First-principles data

Crystal	Symmetry	System	measured	Theory	V/N [Å3/atom]
ZnAgCa	C2/m	-	-	r2SCAN meta-GGA	21.8
SnCdAg2Te2Se2	Fmm2	-	-	r2SCAN meta-GGA	30.9
In2Cs2Sb3	P2_1/c	-	-	r²SCAN+rVV10	38.8
InZn2AgTe4	Pm	-	-	r²SCAN+rVV10	30.8
Fe3ErGe2	P6_3/mmc	-	-	r2SCAN meta-GGA	15.6
alpha-Hg2MoO4	C2/c	-	-	r²SCAN+D4	16.2
W7Ti8Tl8TeO40F8	C2	-	-	r²SCANh	14.9
AlZnTmGe2	P3m1	-	-	r2SCAN meta-GGA	19.9
ZrPa4Sr7F44	P1	-	-	r2SCAN meta-GGA	15.7
ordered Hf0.5Ti0.5W2	F-43m	-	-	DFT (PBEsol)	17.4
ZnSO4	Pnma	-	volume 11.55 Å³/atom (diffraction)	r2SCAN meta-GGA	11.4
V5Ge3	I4/mcm	-	V5Ge3 (P63/mcm): volume 14.23 Å³/atom (diffraction)	r²SCAN+rVV10	13.7
Cu4SrF12	C2/m	-	-	r²SCAN+U	13.1
NiCo32B31	Pm	spin-paired calculation	-	r2SCAN meta-GGA	7.7
Rh4ZnAl3	Pmmm	-	-	r2SCAN meta-GGA	13.2
Bi3SbTe2	P-3m1	-	-	r²SCAN+rVV10	34.3
tetragonal scheelite VBiO4	I4_1/a	-	VBiO4 (Pbcn): volume 13.46 Å³/atom (diffraction)	r²SCAN+rVV10	12.6
Nb8AuCa7F48	P-1	-	-	r2SCAN meta-GGA	18.4
Mn3Sc2Si	P6_3/mmc	-	-	r2SCAN meta-GGA	16.1
AlBi3S6	P2_1/m	-	-	r²SCAN+rVV10	24.5
V8Ni2O15	C2/c	-	-	r²SCAN+U	9.9
Ag3SbO4	P-43n	-	-	r2SCAN meta-GGA	15.4
Ta7LaO19	P-6c2	-	-	r2SCAN meta-GGA	12.5
spinel MnFe2O4	Fd-3m	-	volume 10.96 Å³/atom (diffraction)	HSE06 hybrid DFT	11.0